We ran r2SCAN on Ca1 Dy1 Ni3 O1 P3 (space group P4/nmm) and found that its cell volume per atom is 14.4 Å^3/atom. We ran r2SCAN on Nb3 Ti1 Zn1 (space group I4mm) and found that its cell volume per atom is 17.0 Å^3/atom. When Ba1 O1 Te1 Zn1 (space group R3m) is calculated with rev-vdW-DF2, the cell volume per atom is 25.8 Å^3/atom. When Li2Mn2GeAs (space group P4mm) is calculated with r2SCAN, the cell volume per atom is 17.0 Å^3/atom. We ran r2SCAN on Al4 C4 Mg1 Sr1 (space group P2/m) and found that its cell volume per atom is 12.9 Å^3/atom. We ran r2SCAN+rVV10 on In1 S3 Sb1 (space group Pnma) and found that its cell volume per atom is 25.9 Å^3/atom. When Ge2 Ni15 O19 (space group P-31m) is calculated with r2SCAN+U, the cell volume per atom is 10.9 Å^3/atom. We ran r2SCAN+rVV10 on As1 Ca2 Na1 S4 Y2 (space group C2/m) and found that its cell volume per atom is 23.0 Å^3/atom. When Ba3 Bi4 O12 (space group Im-3m) is calculated with PBEsol, the cell volume per atom is 16.4 Å^3/atom. We ran r2SCAN on Be3 Co1 Se4 (space group P-43m) and found that its cell volume per atom is 18.3 Å^3/atom. When Br1 I2 Li2 Rb1 (space group Imm2) is calculated with r2SCAN+rVV10, the cell volume per atom is 34.8 Å^3/atom. When TiOF (space group Pmn21) is calculated with r2SCAN, the cell volume per atom is 11.6 Å^3/atom. We ran r2SCAN+rVV10 on Ba3MgTe2S3 (space group Imm2) and found that its cell volume per atom is 32.2 Å^3/atom. When Be2 Cu1 Ni2 Sc1 (space group Cmmm) is calculated with r2SCAN, the cell volume per atom is 11.8 Å^3/atom. We ran r2SCAN on Be3 Mg1 Se4 (space group P-43m) and found that its cell volume per atom is 19.4 Å^3/atom. When Ba1 Ca4 Se5 (space group R-3m) is calculated with r2SCAN+rVV10, the cell volume per atom is 27.7 Å^3/atom. When Al6 Fe3 Ga2 (space group P-1) is calculated with r2SCAN, the cell volume per atom is 13.8 Å^3/atom. We ran r2SCAN on Ir1 Mo1 (space group P-6m2) and found that its cell volume per atom is 14.7 Å^3/atom. When Ir1 Mo1 (Pmma) is measured, the volume is 14.64 Å³/atom (diffraction). We ran r2SCAN on Ga1 La1 O9 Sr2 V2 (space group P-3m1) (treated as non-magnetic) and found that its cell volume per atom is 11.4 Å^3/atom. We ran r2SCAN on La1 N1 O5 Ta2 (space group P4/mmm) and found that its cell volume per atom is 13.9 Å^3/atom. When O6 Sr2 Ti1 W1 (space group Fm-3m) is calculated with r2SCAN, the cell volume per atom is 12.3 Å^3/atom. We ran r2SCAN on Cu1 Hf1 P1 S1 (space group P3m1) and found that its cell volume per atom is 17.9 Å^3/atom. We ran vdW-DF-cx on Bi2Te3 (space group P63/mmc) and found that its cell volume per atom is 34.0 Å^3/atom. In experiments on Bi2Te3 (R-3m), the volume is 33.87 Å³/atom (diffraction). When Cd1 Cu1 O6 Pt1 Ti1 (space group P2221) is calculated with r2SCAN+rVV10, the cell volume per atom is 11.1 Å^3/atom.